Computed values

At the DFT-LDA level, HfSi₂Ti₂ (No. 127) (remark: doubtful: it includes the strain energy of another functional's geometry) shows a heat of formation of -0.8 eV/atom.
According to PBEsol+D3(BJ), AsIn₇P₆ (No. 160) (remark: doubtful: it includes the strain energy of another functional's geometry) has a heat of formation of -0.1 eV/atom.
At the hybrid DFT (HSE06) level, Au₃CaZn₃ (No. 176) (remark: doubtful: it includes the strain energy of another functional's geometry) shows a heat of formation of -0.4 eV/atom.
According to r2SCAN+SOC, MgAu6Zn5 (Immm) (remark: doubtful: it includes the strain energy of another functional's geometry) has a heat of formation of -0.3 eV/atom.
According to DFT-LDA, MgSe₄SiTl₂ (No. 121) has a heat of formation of -0.6 eV/atom.
According to DFT (PBEsol), Ca₂Cu₂Si (No. 15) has a heat of formation of -0.3 eV/atom.
According to DFT (PBEsol), Ag₃CuLa₄ (No. 123) has a heat of formation of -0.2 eV/atom.
At the DFT (PBEsol) level, Bi₄Sc₅Te (No. 87) shows a heat of formation of -0.8 eV/atom.
According to DFT (PBEsol), ordered BaMgAl₀.₅Ga₀.₅ (No. 74) has a heat of formation of -0.2 eV/atom.
According to DFT-LDA, an ultrathin sheet of Se₆TaZr₂ (No. 148) (1L) (remark: doubtful: it includes the strain energy of another functional's geometry) has a heat of formation of -1.1 eV/atom.
At the MACE-MPA-0 (machine-learned potential) level, AuBe5-type Ni₅U shows a heat of formation of -0.2 eV/atom. In the lab, it shows a formation enthalpy of -237.2 kJ/mol (295 K, solution calorimetry in liquid aluminium).
According to HSE06+D3(BJ), an ultrathin sheet of In₂ScSe₄ (No. 166) (1L) (remark: doubtful: it includes the strain energy of another functional's geometry) has a heat of formation of -0.9 eV/atom.
At the r2SCAN+SOC level, As₂AuIn (No. 12) (remark: doubtful: it includes the strain energy of another functional's geometry) shows a heat of formation of -0.2 eV/atom.
At the TM level, La₃PtTe₂ (No. 139) (remark: doubtful: it includes the strain energy of another functional's geometry) shows a heat of formation of -1.3 eV/atom.
At the rev-vdW-DF2 level, NbPtSeSn₂Te₇ (No. 6) shows a heat of formation of -0.2 eV/atom.
According to DFT (PBEsol), BaCu₂PbTe₄ (No. 74) has a heat of formation of -0.5 eV/atom.
According to DFT (r2SCAN), GaRuScZr (No. 99) has a heat of formation of -0.7 eV/atom.
At the PET-MAD-S 1.6 (machine-learned potential) level, ordered Zn₁.₅Cd₀.₅GePbAs₄ (No. 5) shows a heat of formation of -0.1 eV/atom.
At the DFT (r2SCAN) level, Nb₂O₈ScY (No. 3) shows a heat of formation of -3.4 eV/atom.
At the r2SCAN-L level, Au₃GaSn (No. 11) (remark: doubtful: it includes the strain energy of another functional's geometry) shows a heat of formation of -0.1 eV/atom.
According to MACE-MPA-0+D3(BJ) (machine-learned potential), AgGaP2S6 (C2) has a heat of formation of -0.4 eV/atom.
According to r2SCAN+D3(BJ)+SOC, BaSr2Te3 (C2/c) has a heat of formation of -2.1 eV/atom.
At the PET-OMat-S+D3(BJ) (machine-learned potential) level, an ultrathin sheet of Ga₅InSe₅Te (No. 8) (1L) shows a heat of formation of -0.4 eV/atom.
At the hybrid DFT (HSE06) level, In₂Ni₆SbSn₃ (No. 25) shows a heat of formation of -0.3 eV/atom.